## Ca2BiSbO6 in R-3
HSE06 results
E_f: -2.08 eV per atom

## Os3Pd4 in C2/m
PET-OMat-S (machine-learned potential) results
compression modulus: 230 GPa

## Zr4InGaC2 in R-3m
r2SCAN results
DOS within ~0.2 eV of EF: 0.295 states/eV per atom

## cubic STO, -2.4% biaxial strain in the (111) plane
mBEEF results
V/N: 11.6 Å^3/atom
experiment: unstrained SrTiO3 (Pm-3m): volume 11.91 Å³/atom (diffraction)

## TaVS4 in C2/m
HSE06+D3(BJ) results
remark: doubtful
calculated VBM–CBM gap: 0.26 eV

## trifluoroiodomethane (CIF3) in Cmc21, -1.5% biaxial strain in the (010) plane
r2SCAN+D3(BJ) results
V/N: 18.9 Å^3/atom

## PbCd4S5 in I4/mmm
PBEsol results
lowest zone-centre optic mode frequency (negative when imaginary): 34.10 cm^-1

## YAuOS in Cmme
mBJ results
calculated minimum direct band gap: 1.184 eV

## PbH3Cl in Cmc21
rVV10 results
E_f: 0.10 eV per atom

## Ag2SiTe3 in Cm, +2.25% shear strain between [100] and [010]
PBEsol results
calculated VBM–CBM gap: 0.00 eV

## FeCo3Si2 in C2/m
MACE-MPA-0 (machine-learned potential) results
remark: doubtful
E_f: -0.41 eV per atom

## magnesium iron hydride (Mg2FeH6) in Fm-3m, +4.5% shear strain between [110] and [001]
r2SCAN results
calculated VBM–CBM gap: 2.43 eV

## SrIn4As2 in C2/m
r2SCAN results
E_f: -0.36 eV per atom

## TiPt2Al5 in I4/mmm, +2.4% uniaxial strain along [100]
PET-OMAD-S (machine-learned potential) results
V/N: 15.2 Å^3/atom

## Zr6PtAl2 in P-62m
r2SCAN results
mass density: 7.001 g/cc
average nearest-neighbor distance ⟨dNN⟩: 2.861 Å
unit-cell edge length a: 8.006 Å
c-axis lattice parameter: 3.403 Å
mean radius of the first coordination shell around the zirconium site: 3.169 Å

## H4Pb2CuO4I2 in P4mm
SCAN results
net magnetization: 0.08 μB/atom